Simulation summary

formula & space group & system & theory & remark & result & measured \\
\hline
gahnite (zinc aluminate) & - & - & r²SCAN+D3 & - & ion-clamped dielectric constant 3.22 & - \\
SmAlO$_{3}$ (samarium aluminate) & Pnma & - & BLYP & - & ion-clamped dielectric constant 4.24 & - \\
FeB-type thorium monosilicide & - & - & r²SCAN+rVV10 & - & V/N 24.2 Å^3/atom & volume = 24.08 Å³/atom (diffraction) \\
Tl$_{3}$CuNb$_{2}$Se$_{12}$ & P2$_{1}$/c & after r2SCAN+rVV10 structural relaxation & PBE0 & - & theoretical E$_{g}$ 2.33 eV & - \\
o-silicon phosphide & - & - & rev-vdW-DF2 & - & V/N 20.5 Å^3/atom & volume = 20.64 Å³/atom (293 K, diffraction) \\
beta-magnesium molybdate & - & - & rVV10 & - & E$_{form}$ -2.50 eV per atom & formation enthalpy = -329.9 kcal/mol (298 K) \\
CaGa$_{2}$O$_{4}$ (calcium gallate) & Pna2$_{1}$ & - & r2SCAN meta-GGA & - & E$_{form}$ -2.46 eV per atom & - \\
BaLa2In2S7 & Pbam & on the r2SCAN structure & G₀W₀@HSE06 & - & theoretical lowest direct bandgap 2.61 eV & - \\
γ'-molybdenum monocarbide & - & - & revPBE & - & K$_{0}$ 326 GPa & - \\
Bi2Ge3O9 & P63/m & - & r²SCAN+rVV10 & - & K$_{0}$ 58 GPa & - \\
Rb$_{2}$CO$_{3}$ (rubidium carbonate) & P2$_{1}$/c & - & rev-vdW-DF2 & - & V/N 17.7 Å^3/atom & volume = 17.97 Å³/atom (diffraction) \\
t-sodium thiophosphate & - & - & MS2 & without LO-TO splitting & highest Γ-point phonon frequency 575 cm^-1 & highest zone-centre phonon = 570 cm⁻¹ (powder, 100 K, Raman) \\